DFT results

When Ti2Mn4NiAl3 [R-3m] is calculated with PBEsol (remark: the magnetic order is undecided), the magnetic moment per atom is 0.5 Bohr magnetons per atom.

We ran r²SCAN on cubic spinel germanium nitride and found that its magnetic moment per atom is 0.0 Bohr magnetons per atom.

When CuIn3Te5 [P3m1] is calculated with r2SCAN+rVV10, the magnetic moment per atom is 0.0 Bohr magnetons per atom.

When BaGdO [P21/m] is calculated with r²SCAN (remark: the magnetic order is undecided), the magnetic moment per atom is 0.0 Bohr magnetons per atom.

When PdOsS3 [P63/mmc] is calculated with r2SCAN+rVV10, the magnetic moment per atom is 0.0 Bohr magnetons per atom.

We ran r2SCAN+rVV10 on AgInAsO5 [P-1] and found that its magnetic moment per atom is 0.0 Bohr magnetons per atom.

We ran r2SCAN+rVV10 on Sr3MgAs6O18I2 [P3] and found that its magnetic moment per atom is 0.0 Bohr magnetons per atom.

We ran r2SCAN+U+rVV10 on iron dioxide [C2/m] and found that its magnetic moment per atom is 0.0 Bohr magnetons per atom.

As measured, Fe2P (P-62m) has a saturation moment per atom of 0.9567 μB (hexagonal Fe2P type, magnetisation). We ran r²SCAN on hexagonal diiron phosphide and found that its magnetic moment per atom is 1.0 Bohr magnetons per atom.

We ran r²SCAN on Ag2SiO5 [P2] (remark: the magnetic order is undecided) and found that its magnetic moment per atom is 0.0 Bohr magnetons per atom.

We ran r²SCAN on K3Tm(PO4)2 [P21/m] (remark: 4f moments left out) and found that its magnetic moment per atom is 0.0 Bohr magnetons per atom.

When CoFeC2N6H12S4 [P1] is calculated with r2SCAN+rVV10 (remark: the magnetic order is undecided), the magnetic moment per atom is 0.0 Bohr magnetons per atom.

When Mg2(SO4)S [Pna21] is calculated with r2SCAN+rVV10, the magnetic moment per atom is 0.0 Bohr magnetons per atom.

When Mg4Ni3Mn5O16 [P2/m] is calculated with r2SCAN+U (remark: the magnetic order is undecided), the magnetic moment per atom is 0.3 Bohr magnetons per atom.

We ran r²SCAN on BaMg2In2N4 [P42/n] and found that its magnetic moment per atom is 0.0 Bohr magnetons per atom.

When Mn3Se2S [Pmmn] is calculated with r2SCAN+rVV10, the magnetic moment per atom is 0.0 Bohr magnetons per atom.